Computed values

Within TPSS, ZrVS8 [P422, no. 89] is found to have a density of states within about 0.4 eV of the Fermi energy of 0.287 states/eV per atom.
Within PBEsol, neutral interstitial H (H(i)) in R8 silicon [R-3, no. 148] (32-atom host supercell) is found to have a maximum host-atom displacement of 0.497 angstrom.
rock-salt tin monotelluride(001) (12.6-Å-thick slab) was studied in revPBE (remark: doubtful: it includes the strain energy of another functional's geometry), where its specific surface energy equals 0.1 J/m^2.
A neutral Te-site vacancy (V(Te)) (site 3 of 7) in GeBi3SbTe7 [P3m1, no. 156] (36-atom host supercell) was studied in LDA, where its calculated widest gap in the density of states around EF equals 0.331 eV and its calculated E_gap (HOMO-LUMO) equals 0.331 eV.
N-site Si (Si(N)) in a sheet of BN (boron nitride) (1-in-16 replacement) was studied in HSE06@PBE, where its calculated widest gap in the density of states around EF equals 2.570 eV, its calculated E_gap (HOMO-LUMO) equals 1.998 eV, its total magnetic moment per cell equals 1 Bohr magnetons and its highest spin magnetic moment among all atomic sites equals 0.248 Bohr magnetons.
Within PBE, the (110) surface of LaB5C [P4mm] (8.8 Å film) is found to have a vacuum work function of 4.7 eV.
Within PBEsol, vanadium-site Fe (Fe(V)) in VCr2O6 [P4_2/mnm, no. 136] (1-in-4 replacement) (remark: doubtful: the moment doesn't fit the electron count, so bands are partly filled on this k-mesh) is found to have a total magnetic moment per cell of 19.5 Bohr magnetons and a highest spin magnetic moment among all atomic sites of 2.163 Bohr magnetons.
Within PBE0@PBE, the (11-20) surface of InBPSb [P3m1] (5.8 Å film) is found to have a calculated band gap Eg of 1.4 eV.
Within PBEsol, Ga5As4Sb [Imm2, no. 44] (remark: doubtful: the gap is so narrow that the bands may be crossed or inverted) is found to have a calculated band gap Eg of 0.0 eV.
Within PW91, SrCaOsH6 [F-43m, no. 216] is found to have a G_VRH of 33.99 GPa, an E_VRH of 84.52 GPa, a maximum zone-centre vibrational frequency of the computational cell of 1899 1/cm, an E_mix (ref. Sr2OsH6 and Ca2OsH6, both Fm-3m) of 11.78 meV atom⁻¹, an isotropic Poisson ratio (VRH) of 0.243 and a longitudinal wave velocity of the polycrystalline aggregate of 4.396 km/s.
Within MACE-MPA-0 (machine-learned potential), AlIn3Sb2As2 [Cmm2, no. 35] is found to have a longitudinal wave velocity of the polycrystalline aggregate of 3.836 km/s, a S-wave velocity of the polycrystalline material of 1.987 km/s and a ΘD (elastic) of 210.5 K.
wurtzite zinc telluride was studied in GLLB-SC, where its calculated band gap Eg equals 2.1 eV. Measurements on ZnTe (P63mc) find a band gap of 2.3 eV (nanostructure, micro-photoluminescence of single nanowires at room temperature).
Within PBE, MgO [F-43m] is found to have a cell volume per atom of 12 Å³/atom. As measured, MgO (Fm-3m) has a volume of 9.35 Å³/atom (300 K, diffraction).
Ge-site Al (Al(Ge)) (site 2 of 2) in Ge3Si7 [Cm, no. 8] (1-in-9 replacement) was studied in SevenNet-l3i5 (machine-learned potential), where its ΔE_sub equals 0.2 eV.
N substituting for O in BaTi2As2O [P4/mmm] (1 in 4) was studied in PBE, where its cell parameter a equals 4.070 angstrom, its unit-cell parameter c equals 7.338 angstrom, its mean dopant–neighbour distance over the 4 closest atoms equals 2.002 angstrom and its change in average atomic volume equals -0.284 %.
The (110) surface of TiVCN [P4/mmm] (10.4 Å film) was studied in r2SCAN, where its density of states within about 0.2 eV of the Fermi energy equals 0.582 states/eV per atom.